BaHfO8Sb2 [C2/m], +0.75% biaxial strain in the (001) plane
functional: HSE06
remark: doubtful
direction-averaged hole mass mh (harmonic mean): 4.027 m_e

stannous oxide [Pmn21], -1.5% biaxial strain in the (100) plane
functional: CHGNet 0.3.0+D3(BJ) (machine-learned potential)
mean atomic volume: 18.3 A^3/atom
measured: unstrained SnO (P4/nmm): volume = 18.13 Å³/atom (296 K, diffraction)